Calculated properties

With PET-MAD-S 1.6 (machine-learned potential), we obtain for AlInO3 (aluminum indium oxide) in #161 a volume of 10.2 Å³/atom. With DFT (PBEsol), we obtain for TaVC2 in P4/mmm a volume of 10.0 Å³/atom. In the lab, Bi2Se3 (R-3m) shows a volume of 28.38 Å³/atom (diffraction). With PBE+D3(BJ), we obtain for rhombohedral Bi2Se3 in R-3m a volume of 28.1 Å³/atom. When MgCl2 (R-3m) is measured, the volume is 21.88 Å³/atom (diffraction). Calculations on α-MgCl2 in #166 with PBE+D3(BJ) yield a volume of 22.1 Å³/atom. With GFN1-xTB (tight binding), we obtain for Ga3InP4 in Cm a volume of 23.2 Å³/atom. With MACE-MPA-0 (machine-learned potential), we obtain for In3GaSc2N6 (indium gallium scandium nitride) in #8 a volume of 14.8 Å³/atom. With DFT (PBEsol), we obtain for Hf4AgCu in C2/m a volume of 19.1 Å³/atom. Experiment gives NiNaO2 (C2/m) a volume of 9.98 Å³/atom (diffraction). With DFT (PBEsol), we obtain for O'3-NiNaO2 in #12 a volume of 9.8 Å³/atom. Calculations on Na2AgCuI4 in P-42m with DFT (PBEsol) yield a volume of 35.9 Å³/atom. With DFT (PBE), we obtain for CrNaSSe in #160 a volume of 19.6 Å³/atom. Calculations on the Mg-Cd compound Mg5Cd in #12 with DFT (PBE) yield a volume of 22.3 Å³/atom. With DFT-LDA, we obtain for CdI2-type FeI2 a volume of 28.0 Å³/atom. With PET-OMat-S (machine-learned potential), we obtain for RuCoNiSi6 (ruthenium cobalt nickel silicide) in #44 a volume of 13.8 Å³/atom. Calculations on Si3Ge5 in #215 with DFT (PBE) yield a volume of 22.5 Å³/atom. With optB88-vdW, we obtain for HfScW2Mo2 in Imm2 a volume of 18.3 Å³/atom. With DFT (PBE), we obtain for Pb3Ge8Si3 in #8 a volume of 26.4 Å³/atom. With DFT (PBEsol), we obtain for Ga3As2Sb in #44 a volume of 24.5 Å³/atom. Calculations on Zr2Au3In3 in P-4m2 with r2SCAN meta-GGA yield a volume of 20.1 Å³/atom. With MACE-MPA-0 (machine-learned potential), we obtain for Na2TaNbO6 (sodium tantalum niobium oxide) in #148 a volume of 12.3 Å³/atom. With rigid-ion Morse (force field), we obtain for TiSn2SiO8 in #6 a volume of 10.7 Å³/atom. When CaMgSi (Pnma) is measured, the volume is 22.93 Å³/atom (296 K, diffraction). With DFT-LDA, we obtain for CaMgSi (calcium magnesium silicide) in #216 a volume of 24.5 Å³/atom. When Bi2Te3 (R-3m) is measured, the volume is 33.87 Å³/atom (diffraction). With PET-OMat-S+D3(BJ) (machine-learned potential), we obtain for Bi2Te3 (bismuth telluride) in #12 a volume of 33.8 Å³/atom. Calculations on MoRuGe2 in P21 with DFT (PBEsol) yield a volume of 14.6 Å³/atom. When ZnTe (F-43m) is measured, the volume is 28.08 Å³/atom (diffraction). With CHGNet 0.3.0 (machine-learned potential), we obtain for ZnTe (zinc telluride) in #216 a volume of 29.7 Å³/atom.